trigonal Fr3HCl2 in P-3m1, Ba_Fr defect (next to 3 Cl and 3 H), substituted fraction x = 1/12 by DFT-HSE06 (remark: doubtful: the cell, or its vacuum, may be too small for this result) => calculated widest gap near the Fermi level 2.861 eV, calculated gap between filled and empty levels 0.184 eV
cubic CuSc5S8 in F-43m, Vac_Sc⁰ defect (6-fold site), simulation box of 28 atoms by DFT-HSE06 => calculated widest gap near the Fermi level 1.194 eV, calculated gap between filled and empty levels 0.324 eV, net spin moment of the cell 3 μB, largest spin moment on one atom 0.421 μB
monoclinic PtBaAs2O8 in C2/m by DFT-HSE06 => calculated widest gap near the Fermi level 3.362 eV, calculated gap between filled and empty levels 3.362 eV
monoclinic NbLi2O3 in C2/m, vanadium dopant on a Nb site, substituted fraction x = 1/6 by DFT-r2SCAN => calculated widest gap near the Fermi level 2.206 eV, calculated gap between filled and empty levels 0.687 eV
ZnO in F-43m by WC => calculated widest gap near the Fermi level 0.824 eV, calculated gap between filled and empty levels 0.824 eV; vs expt.: band gap = 3.27 eV (zinc blende)
Ba2GeO4 in P21/m, neutral Ge vacancy, 28-atom cell by DFT-r2SCAN => calculated widest gap near the Fermi level 3.176 eV, calculated gap between filled and empty levels 3.176 eV
trigonal Al2Ga3InN6 in P31m, Vac_N⁰ defect (next to 2 Al, 1 Ga and 1 In), simulation box of 36 atoms by DFT-HSE06 => calculated widest gap near the Fermi level 1.992 eV, calculated gap between filled and empty levels 0.606 eV, net spin moment of the cell 1 μB, largest spin moment on one atom 0.080 μB
stibnite (antimony sulfide), Pd_Sb defect (3-fold site), substituted fraction x = 1/16 by r2SCANh => calculated widest gap near the Fermi level 1.149 eV, calculated gap between filled and empty levels 0.000 eV; vs expt.: undoped Sb2S3 (orthorhombic, Pnma): band gap = 1.7 eV (300 K)
rhombohedral CaSrNI in R3m, Vac_Sr⁰ defect, simulation box of 28 atoms by DFT-HSE06 => calculated widest gap near the Fermi level 1.674 eV, calculated gap between filled and empty levels 0.625 eV, net spin moment of the cell 2 μB, largest spin moment on one atom 0.607 μB
delafossite silver aluminum oxide in R-3m, Ge_Ag defect, Ge doping level: 25% by DFT-r2SCAN => calculated widest gap near the Fermi level 1.013 eV, calculated gap between filled and empty levels 0.000 eV; vs expt.: undoped AgAlO2 (3-layer polytype, R-3m): band gap = 3.2 eV (powder, diffuse reflectance)
monoclinic Al3InPAs3 in Pm, Si_P defect (site 2 of 2), substituted fraction x = 1/4 by DFT-PBEsol => calculated widest gap near the Fermi level 1.062 eV, calculated gap between filled and empty levels 0.000 eV
AsOF in Pna21, Sn substituting for As, 1 in 8 by BEEF-vdW => calculated widest gap near the Fermi level 2.895 eV, calculated gap between filled and empty levels 0.602 eV
monoclinic PdSO4 (palladium(II) sulfate) in C2/c, vanadium dopant on a S site, substituted fraction x = 1/8 by DFT-HSE06 => calculated widest gap near the Fermi level 2.132 eV, calculated gap between filled and empty levels 0.572 eV, net spin moment of the cell 1 μB, largest spin moment on one atom 0.244 μB
tetragonal AgCs2F5 in P4/mmm by HISS => calculated widest gap near the Fermi level 3.768 eV, calculated gap between filled and empty levels 2.397 eV
LiAgAl2S4 in I-42m, neutral Al-on-Ag antisite, 40-atom cell by PBEsol+D3(BJ) => calculated widest gap near the Fermi level 1.490 eV, calculated gap between filled and empty levels 0.740 eV
rhombohedral GaS (gallium(II) sulfide) in R-3m, Fe_S defect, substituted fraction x = 1/26 by PBEsol0 => calculated widest gap near the Fermi level 2.608 eV, calculated gap between filled and empty levels 2.608 eV, net spin moment of the cell 2 μB, largest spin moment on one atom 2.961 μB; vs expt.: GaS (3-layer polytype, R-3m): band gap = 2.55 eV (film, room-temperature photoluminescence)
chalcopyrite silver thiogallate in I-42d, Nb_Ga defect, substituted fraction x = 1/8 by r2SCAN0 (remark: doubtful) => calculated widest gap near the Fermi level 2.098 eV; vs expt.: undoped AgGaS2 (I-42d): band gap = 2.73 eV (direct)
diamond cubic Si in Fd-3m by PBEsol+SOC => calculated widest gap near the Fermi level 0.450 eV, calculated gap between filled and empty levels 0.450 eV; vs expt.: band gap = 1.17 eV (indirect)
rhombohedral InNa3Cl6 in R3 by DD-RSH-CAM => calculated widest gap near the Fermi level 7.175 eV, calculated gap between filled and empty levels 7.175 eV
rhombohedral InKO2 in R-3m, Zn_In defect, substituted fraction x = 1/7 by DD-RSH-CAM => calculated widest gap near the Fermi level 3.578 eV, calculated gap between filled and empty levels 0.000 eV, net spin moment of the cell 1 μB, largest spin moment on one atom 0.189 μB
trigonal SiC (silicon carbide) in P3m1, Li_Si defect (site 5 of 5), substituted fraction x = 1/35 by DFT-HSE06 (remark: doubtful) => calculated widest gap near the Fermi level 1.208 eV; vs expt.: undoped SiC (8-layer polytype, P63mc): band gap = 2.8 eV (optical)
monoclinic ZnCdS2 in Pm by DFT (LDA) => calculated widest gap near the Fermi level 1.288 eV, calculated gap between filled and empty levels 1.288 eV
tetragonal Pt4Zr2HfSb4 in I-42m, Vac_Sb⁰ defect (4-fold site), simulation box of 33 atoms by DFT-HSE06 => calculated widest gap near the Fermi level 0.214 eV, calculated gap between filled and empty levels 0.000 eV
orthorhombic Al7P6As in Imm2, Vac_P⁰ defect (site 1 of 3), simulation box of 28 atoms by DFT-HSE06 (remark: doubtful) => calculated widest gap near the Fermi level 0.694 eV, net spin moment of the cell 0.000 μB, largest spin moment on one atom 0.000 μB
orthorhombic Cu2Y2O5 in Pnma, Li_Cu defect (4-fold site), substituted fraction x = 1/8 by HISS (remark: doubtful: a hybrid seldom loses a moment, so this one has probably kept a false state from its start) => calculated widest gap near the Fermi level 1.997 eV, calculated gap between filled and empty levels 1.997 eV, net spin moment of the cell 0.000 μB, largest spin moment on one atom 0.736 μB
monoclinic In2Si2O7 (indium disilicate) in C2/m, Te_In defect, substituted fraction x = 1/10 by DFT-PBEsol => calculated widest gap near the Fermi level 2.665 eV, calculated gap between filled and empty levels 0.000 eV
Cd2HgSSe2 in P3m1, Te substituting for Se (next to 1 Cd and 3 Hg), 1 in 8 by r2SCAN+D3(BJ)-ATM => calculated widest gap near the Fermi level 0.318 eV, calculated gap between filled and empty levels 0.318 eV
rhombohedral Al7P3As4 in R3m, Vac_As⁰ defect (site 4 of 4), simulation box of 42 atoms by HSE12s (remark: doubtful) => calculated widest gap near the Fermi level 0.818 eV, net spin moment of the cell 0.500 μB, largest spin moment on one atom 0.047 μB
tetragonal Sr2SnO4 (strontium orthostannate) in P4_2/ncm, Zr_Sn defect, substituted fraction x = 1/4 by DSH => calculated widest gap near the Fermi level 6.388 eV, calculated gap between filled and empty levels 6.388 eV; vs expt.: undoped Sr2SnO4 (Cmce): optical gap = 4.6 eV (roughly, at an unstated temperature, by optical absorption)
monoclinic K2H2MnOF5 in P2_1/m, Vac_O⁰ defect, simulation box of 44 atoms by DFT-HSE06 (remark: not the ground state; doubtful) => calculated widest gap near the Fermi level 3.162 eV
tetragonal Ga2S3 (gallium sesquisulfide) in I4_1md, Co_Ga defect, substituted fraction x = 1/16 by DD-r2SCANH => calculated widest gap near the Fermi level 2.316 eV, calculated gap between filled and empty levels 1.377 eV, net spin moment of the cell 2 μB, largest spin moment on one atom 2.407 μB; vs expt.: undoped Ga2S3 (Cc): band gap = 2.8 eV
Al6PAs4Sb in Pm by DFT-HSE06 => calculated widest gap near the Fermi level 1.499 eV, calculated gap between filled and empty levels 1.499 eV